First-principles data

formula  symmetry  system  theory  remark  result  experimental value
Si5C3SnGe  Cm, #8  -  r²SCAN  -  ΔEf 0.18 eV atom⁻¹  -
Sr3STe2  P-3m1, #164  -  GW (G0W0@LDA)  -  calculated min. direct gap 3.416 eV  -
KNaBaSn  F-43m  -  PET-OMat-S (machine-learned potential)  -  K0 17 GPa  -
SiP  P-3m1  -2% biaxial strain in the (0001) plane  HSE06+D3(BJ)  -  calculated min. direct gap 2.857 eV  unstrained SiP (Cmc21): band gap = 1.71 eV
PbCdSnS3  P3m1  -  vdW-DF2  -  cell volume per atom 26.5 Å3/atom  -
CdHgZn2S4  R3m, #160  under uniaxial strain of -3% in the [11-20] direction  GGA-PBEsol  -  cell volume per atom 21.8 Å3/atom  -
LiAgS  F-43m, #216  -  GGA-PBEsol  -  mh* (harmonic average over directions) 0.252 m₀; G_Hill 22.66 GPa; polycrystalline Young's modulus (Hill) 60.59 GPa; second-order elastic constant C11 89.77 GPa; second-order elastic constant C12 47.87 GPa  -
RbK4CuO2Te  P4/mmm, #123  -  r²SCAN  doubtful  mh* (harmonic average over directions) 3.353 m₀  -
VGeP  P4/nmm, #129  keeping the TaGeP lattice  HSE  -  lowest q = 0 optical phonon frequency ν_opt (minus sign if imaginary) 74.85 1/cm  -
TiNb2Mo5  I4/mmm, #139  -  WC  -  electronic density of states near the Fermi level (within about 0.2 eV) 0.749 states/eV per atom  -
Ir2PtAl4  R-3m, #166  -  r²SCAN  -  ΔEf -0.98 eV atom⁻¹  -
ordered MoGe0.25Sn0.75  P-43m, #215  -  TM  -  cell volume per atom 27.7 Å3/atom  -
PdS2Cl2  C2/m  -  r2SCAN+D3(BJ)  doubtful  max. Γ phonon freq. (computed cell) 468.2 1/cm  -
LaIn2Al  P4/mmm, #123  -  vdW-DF2  -  ΔEf -0.34 eV atom⁻¹  -
CsAuH3  I4/mmm  -  r²SCAN  -  a-axis lattice constant 6.429 Å; unit cell dimension c 9.079 Å; crystallographic density Dx 5.892 g/cm3; mean nearest-neighbour distance 1.969 Å; average distance d_avg from Cs to the 12 nearest atoms 3.274 Å  -
Ga6PAs5  P-4m2, #115  -  PET-MAD-S 1.6 (machine-learned potential)  -  isotropic average of the lattice thermal conductivity tensor at 300 K 28.37 W m-1 K-1; basal-plane (⊥ c) lattice thermal conductivity at T = 300 K 31.23 W m-1 K-1; κL along the c axis at 300 K 22.64 W m-1 K-1; κl,avg (300 K, no isotope scattering) 28.91 W m-1 K-1  -